Simulation summary

Task: estimate the vdW-DF2 result for YAlO3 (Pnma).
Answer: length of lattice vector a 5.459 Å, length of lattice vector b 7.535 Å and c-axis lattice parameter 5.284 Å
As measured, it has a = 3.68 Å (perovskite, pseudocubic one-formula cell, on the paper's own axes).

Task: estimate the MS2 result for Ba2YGaTe5 (Cmc21).
Answer: length of lattice vector a 4.476 Å, length of lattice vector b 20.404 Å and c-axis lattice parameter 14.070 Å
When it is measured, a = 4.441, b = 20.035, c = 14.053 Å (153 K, diffraction, on the paper's own axes).

Task: estimate the MS2 result for orthorhombic palladium monogermanide.
Answer: formation energy per atom -0.51 eV atom⁻¹

Q: What does DFT-PBEsol give for wolframite-type magnesium molybdate?
A: The static k value is 15.2.
In the lab, MgMoO4 (C2/m) shows a static permittivity of 7.07 (ceramic, at microwave frequency).

Q: What does vdW-DF2 give for WCl4 (tungsten tetrachloride) (No. 12)?
A: The calculated energy gap is 0.17 eV.

Q: What does DFT-r2SCAN give for hexagonal WC (P-6m2)?
A: The isotropic shear modulus is 297 GPa, the isotropic Young's modulus is 715 GPa, the isotropic transverse contraction ratio is 0.205, the second-order elastic constant C11 is 737 GPa, the second-order elastic constant C12 is 242 GPa and the second-order elastic constant C13 is 175 GPa.
In experiments on WC (P-6m2), the shear modulus is 282 GPa (hexagonal), the Young's modulus is 696 GPa (simple hexagonal), the Poisson's ratio is 0.22 (298 K), the C11 is 720 GPa (single crystal), the C12 is 254 GPa (single crystal, ultrasonic pulse-echo) and the C13 is 267 GPa (single crystal).

Q: What does vdW-DF2 give for NaCl-type tin telluride?
A: The second-order elastic constant C33 is 85.0 GPa, the second-order elastic constant C44 is 14.5 GPa and the second-order elastic constant C66 is 14.5 GPa.
As measured, it has a C44 of 11.72 GPa (298 K).

Q: What does DFT-r2SCAN give for rocksalt ytterbium arsenide?
A: The atomisation energy per atom is 3.87 eV atom⁻¹.